DFT results

hybrid DFT (HSE06) run on Pb2CdO3 [#139] finished: average volume per atom = 17.7 Å^3/atom
hybrid DFT (HSE06) run on IrPt4Al5 [#123] finished: ΔEf = -1.10 eV atom⁻¹
DFT-PBEsol run on CoAu5 [#123], biaxially strained by +1.5% in the (001) plane, cell otherwise fixed (remark: doubtful) finished: MCA energy (positive for easy-axis anisotropy) = 0.036 meV per atom
DFT-PBEsol run on Nb5Zn [#123] (remark: without LO-TO splitting) finished: highest optical phonon frequency at Γ = 226 cm^-1
DFT-PBEsol run on Cd3S2Te [#8], (001) in-plane biaxial strain of +4.5% finished: electron band mass = 0.08 m_e
DFT-PBEsol run on tetragonal SrHfO3, uniaxial strain ∥ [110]: -0.75% finished: average volume per atom = 13.4 Å^3/atom
DFT-PBEsol run on Sr2AgAuBi2 [#115], uniaxial strain ∥ [100]: +1% finished: average volume per atom = 29.5 Å^3/atom
hybrid DFT (HSE06) run on Pb2ScBiO6 [#225], at the lattice parameters of Pb2ScNbO6 finished: computed energy band gap = 3.72 eV
PBEsol+D3 run on InGaZnO4 [#160], (10-10) in-plane biaxial strain of +1% finished: electron band mass = 0.18 m_e [measured: unstrained InGaZnO4 (R-3m): electron mass = 0.2 m_e (Seebeck coefficient against carrier density)]
DFT-PBEsol run on RbFeO6I [#149], pressure: 5 GPa finished: average volume per atom = 14.4 Å^3/atom
hybrid DFT (HSE06) run on SrAu2Ga2 [P4/nmm] finished: density of states within about 0.2 eV of the Fermi energy = 0.374 states/eV per atom
hybrid DFT (HSE06) run on Sr2AsI [#166] finished: bulk elastic modulus = 28 GPa
rMS-RPBEl run on Hf2TaCo9 [R-3m], +1.5% biaxial strain in the (0001) plane finished: density of states within about 0.4 eV of the Fermi energy = 1.376 states/eV per atom
DFT-PBEsol run on InAl3P4 [Amm2], +2% biaxial strain in the (100) plane, other dimensions held finished: minimum optical phonon frequency ω_min at the Γ point (imaginary modes negative) = 68.79 cm^-1, ⟨ε∞⟩ = 9.053, directionally averaged long-wavelength refractive index = 3.009
DFT (r2SCAN) run on La6GdSe8 [#225], (001) in-plane biaxial strain of -3.6% finished: computed energy band gap = 0.00 eV
MVS run on Ti4InO3 [#194], at the lattice parameters of Ti4InN3 finished: density of states within about 0.4 eV of the Fermi energy = 0.558 states/eV per atom
HISS run on orthorhombic Mo2C finished: density of states within about 0.4 eV of the Fermi energy = 0.397 states/eV per atom
DFT-PBEsol run on TlBiTe [#62] finished: ΔEf = -0.08 eV atom⁻¹
DFT (r2SCAN) run on Ba2TiSnO6 [P4/mmm], +1.5% uniaxial strain along [001], other dimensions held finished: average nearest-neighbor distance = 2.184 angstrom, smallest first-neighbour distance of tin = 2.037 angstrom, longest Sn bond length in the first coordination shell = 2.135 angstrom
PBEsol+DMFT run on W2CrS4Se2 [#156] finished: largest persistent d-electron local moment in the paramagnet = 0.087 Bohr magnetons, highest instantaneous on-site magnetic moment of the d electrons = 2.019 Bohr magnetons
DFT-PBEsol run on MnNi5Ga4 [#123] finished: ΔEf = -0.33 eV atom⁻¹
hybrid DFT (HSE06) run on anticotunnite Li2O, biaxially strained by +3% in the (100) plane, cell otherwise fixed finished: electron band mass = 0.73 m_e
hybrid DFT (HSE06) run on FrAg3S2 [#164] finished: computed energy band gap = 3.13 eV
GAM run on Co6Pd2FeNi [Amm2] (remark: doubtful: it includes the strain energy of another functional's geometry) finished: ΔEf = 0.08 eV atom⁻¹
PET-OMat-S (machine-learned potential) run on Ce2AsCl2I [#99], uniaxial strain ∥ [001]: +2% finished: strain energy per atom = 2.602 meV per atom, uniaxial stress (tension positive) = 1.482 GPa
PET-OMAD-S (machine-learned potential) run on Pd5SnGa [P4/mmm] (remark: without LO-TO splitting) finished: highest optical phonon frequency at Γ = 244 cm^-1
hybrid DFT (HSE06) run on RbMgCrBr6 [#149] (remark: doubtful) finished: directionally averaged hole effective mass (harmonic mean) = 1.169 m_e
DFT-PBEsol run on FeCoAl2 [#123], ordered P4/mmm structure with 67% unlike-atom pairs finished: unit-cell edge length a = 2.840 angstrom, c lattice constant = 5.635 angstrom, mass density = 6.166 g/cm3, average nearest-neighbor distance = 2.453 angstrom
r2SCAN+D3(BJ)-ATM+SOC run on C4N5Se3 [#2] finished: density of states within about 0.4 eV of the Fermi energy = 0.186 states/eV per atom
MACE-MPA-0 (machine-learned potential) run on Be4OsGe [#216] finished: vL (polycrystal) = 7.211 km/s, shear sound speed (polycrystalline) = 3.536 km/s, Debye temperature derived from elastic moduli = 556.8 K
DFT-PBEsol run on MoPd5Si4 [P4/mmm] finished: mass density = 8.834 g/cm3, average nearest-neighbor distance = 2.586 angstrom, unit-cell edge length a = 2.908 angstrom, c lattice constant = 16.46 angstrom, average first-shell bond length around the Pd site = 2.696 angstrom
MACE-MPA-0 (machine-learned potential) run on ZrMoSn2S8 [C2/m] finished: ΔEf = -0.68 eV atom⁻¹